SnS8F2 [P1] by r2SCAN (remark: with a line 99% as strong at 227 cm⁻¹) → position of the strongest Raman peak between 120 and 400 cm⁻¹ 159 1/cm
LiSbS2 [C2/m] by r2SCAN+rVV10 (remark: without LO-TO splitting) → highest-frequency Γ mode without LO–TO splitting 375 1/cm
orthorhombic WBi2O6 [Pca21] by G₀W₀@r2SCAN (with r2SCAN's spin-orbit coupling added) → computed Eg^dir (G0W0+SOC) 3.67 eV, computed energy difference between the lowest direct and fundamental quasiparticle gaps (G₀W₀ including spin–orbit coupling) 0.01 eV
GeS2 [Pbam] by r2SCAN → V/N 24.5 Å3/atom [observed: GeS2 (I-42d): volume 22.88 Å³/atom (diffraction)]
Pb2GaZnBa [I4mm] by r2SCAN → magnetic moment per atom 0.00 μ_B/atom
AlCaBS4 [I-4] by r2SCAN → magnetic moment per atom 0.00 μ_B/atom
YSeCl [Pmmn] by r2SCAN+rVV10 → computed lowest direct bandgap 2.71 eV
tetragonal HfF4 by r2SCAN → formation energy -4.08 eV atom⁻¹ [observed: HfF4 (monoclinic, C2/c): formation enthalpy -461.4 kcal/mol (298 K)]
FePS [P21/c] by r2SCAN, from the elastic constants → longitudinal sound velocity vl (polycrystalline average) 8.56 km s⁻¹, vt (polycrystal) 5.45 km s⁻¹, Debye temperature θD calculated from elastic constants 755 K
2H-MoSe2 [P63/mmc] by rev-vdW-DF2 → magnetic moment per atom 0.00 μ_B/atom
beta-GaSe by HSE06 → computed lowest direct bandgap 1.81 eV [observed: smallest direct gap 1.97 eV (powder, diffuse reflectance)]
In4Ni4Ca3 [I-43m], wavelength: 633, thickness: 10 by r2SCAN, from the optical spectrum → Drude plasma frequency 2.75 eV
NbAs7O13 [R3m], gap: G0W0 by the Bethe-Salpeter equation (on r2SCAN's bands, from G0W0's gap) → computed lowest dipole-allowed excitonic transition energy (using the G_0W_0 gap) 5.22 eV
CrTlS2 [R3m] by HSE06+D3 → computed E_gap 0.31 eV
LuRhAl5 [P4/mmm] by PBE → V/N 17.7 Å3/atom
PdBa2Li7 [R3m] by r2SCAN → ρ 2.54 g cm⁻³, energy relative to competing phases 40 meV atom⁻¹, atomisation energy per atom 2.02 eV atom⁻¹, Fermi-level density of states 0.54 per eV per atom
Ag4Ca4Li4K7 [I4/mmm] by r2SCAN → V/N 41.1 Å3/atom
HfNiIr6 [P4/mmm] by r2SCAN (remark: the magnetic order is undecided) → maximum atomic magnetic moment μ_max 0.77 Bohr magnetons, spontaneous magnetization 0.00 T, magnitude of the spin polarization at the Fermi level 0.0 %, energetic preference for ferromagnetism over the lowest-lying alternative ordering 0.0 meV per magnetic atom
PbGe2Br3Cl3 [P3] by optB86b-vdW → ρ 4.55 g cm⁻³
TcTiB4 [Immm] by PBEsol, harmonic → lowest Γ-point optical phonon frequency (PBEsol, negative if imaginary) 149 1/cm, PBEsol maximum zone-center phonon frequency without the nonanalytic term 901 1/cm, lowest phonon frequency at cell-doubling q-points (PBEsol, negative if imaginary) 99 1/cm, PBEsol minimum phonon frequency ω_min (negative if imaginary, otherwise set to 0) 0 1/cm, PBEsol highest phonon frequency ω_max 911 1/cm, centroid of the PBEsol phonon density of states 496 1/cm
YTlSe2 [R3m] by r2SCAN with spin-orbit coupling → r2SCAN VBM valley splitting 0.000 meV
SrZnH4 [I41/a] by r2SCAN → formation energy -0.38 eV atom⁻¹
Au3Ag5S4 [R-3m] by r2SCAN → static k value 13.7
AsPTe2I2 [P3m1] by optB86b-vdW → V/N 30.6 Å3/atom